Mn2Mo3O8 in R3m by a learned potential, on a structure that the potential relaxed and DFT didn't -> V_MLIP (MLIP-relaxed geometry, not DFT-relaxed) 11.73 A^3/atom, energy of formation ΔE_f from a machine-learned interatomic potential at the geometry optimized with that potential rather than DFT -2.007 eV per atom, ML-potential decomposition energy (negative if stable, structure relaxed by the potential and not by DFT) 94 meV atom⁻¹ [experimental value: Mn2Mo3O8 (P63mc): volume = 11.50 Å³/atom (diffraction)]
B2Ca5Li2N6 in C2 by a learned potential, on a structure that the potential relaxed and DFT didn't -> V_MLIP (MLIP-relaxed geometry, not DFT-relaxed) 13.48 A^3/atom, energy of formation ΔE_f from a machine-learned interatomic potential at the geometry optimized with that potential rather than DFT -1.046 eV per atom, ML-potential decomposition energy (negative if stable, structure relaxed by the potential and not by DFT) 37 meV atom⁻¹
Pt2SnSi in Pmn21 by a learned potential, on a structure that the potential relaxed and DFT didn't -> V_MLIP (MLIP-relaxed geometry, not DFT-relaxed) 16.77 A^3/atom, energy of formation ΔE_f from a machine-learned interatomic potential at the geometry optimized with that potential rather than DFT -0.588 eV per atom, ML-potential decomposition energy (negative if stable, structure relaxed by the potential and not by DFT) 36 meV atom⁻¹
AgFeKO5P in P21 by a learned potential, on a structure that the potential relaxed and DFT didn't -> V_MLIP (MLIP-relaxed geometry, not DFT-relaxed) 15.95 A^3/atom, energy of formation ΔE_f from a machine-learned interatomic potential at the geometry optimized with that potential rather than DFT -1.893 eV per atom, ML-potential decomposition energy (negative if stable, structure relaxed by the potential and not by DFT) 81 meV atom⁻¹
BiF6Na3 in P-6m2 by a learned potential, on a structure that the potential relaxed and DFT didn't -> V_MLIP (MLIP-relaxed geometry, not DFT-relaxed) 13.91 A^3/atom, energy of formation ΔE_f from a machine-learned interatomic potential at the geometry optimized with that potential rather than DFT -2.663 eV per atom, ML-potential decomposition energy (negative if stable, structure relaxed by the potential and not by DFT) 88 meV atom⁻¹
BiNaO6Ti2 in R-3 by a learned potential, on a structure that the potential relaxed and DFT didn't -> V_MLIP (MLIP-relaxed geometry, not DFT-relaxed) 13.28 A^3/atom, energy of formation ΔE_f from a machine-learned interatomic potential at the geometry optimized with that potential rather than DFT -2.565 eV per atom, ML-potential decomposition energy (negative if stable, structure relaxed by the potential and not by DFT) 35 meV atom⁻¹
CeLa2O5 in R-3m by a learned potential, on a structure that the potential relaxed and DFT didn't -> V_MLIP (MLIP-relaxed geometry, not DFT-relaxed) 15.00 A^3/atom, energy of formation ΔE_f from a machine-learned interatomic potential at the geometry optimized with that potential rather than DFT -3.766 eV per atom, ML-potential decomposition energy (negative if stable, structure relaxed by the potential and not by DFT) 9 meV atom⁻¹
CuF6Ga in P321 by a learned potential, on a structure that the potential relaxed and DFT didn't -> V_MLIP (MLIP-relaxed geometry, not DFT-relaxed) 10.93 A^3/atom, energy of formation ΔE_f from a machine-learned interatomic potential at the geometry optimized with that potential rather than DFT -2.109 eV per atom, ML-potential decomposition energy (negative if stable, structure relaxed by the potential and not by DFT) 46 meV atom⁻¹